DFT-HSE06 predicts that Sn7Ru3 [Im-3m] (remark: doubtful) has a computed width of the largest electronic gap close to E_F of 0.230 eV. Measurements on it find a band gap of 0 eV (metallic, no gap).
DFT-PBEsol gives Ni5Ta2 [Ibam] (remark: without LO-TO splitting) an ω_max(Γ) of 302 1/cm.
mBEEF predicts that MoTa3As3P [Cm] (remark: doubtful: it includes the strain energy of another functional's geometry) has an E_form of -0.55 eV/atom.
DFT-r2SCAN predicts that the (001) surface of YNiGe2 [Cmcm] (6.2 Å film) has a density of electronic states g(E) within roughly 0.2 eV on either side of the Fermi level of 0.754 states/eV per atom.
AM05 predicts that SrSe3 [P-421m] has an E_form of -1.06 eV/atom.
DFT-r2SCAN predicts that a neutral F interstitial in Ba2F2BrI [P4mm] (24-atom cell, from the pure elements) has a formation energy of -1.15 eV.
mBEEF gives In3MgCa3Sr [R3m] a density of electronic states g(E) within roughly 0.4 eV on either side of the Fermi level of 0.515 states/eV per atom.
DFT-r2SCAN predicts that Mn3Al2B2 [Cmmm] (remark: doubtful) has a Hill shear modulus of 92.03 GPa, an isotropic Young's modulus in the Voigt–Reuss–Hill (VRH) scheme of 218.4 GPa, a VRH Poisson's ratio of 0.187, a longitudinal wave speed c_L in a polycrystal of 6.766 km s⁻¹, a v_t (polycrystal) of 4.200 km s⁻¹ and a Debye characteristic temperature from elastic data of 621.1 K.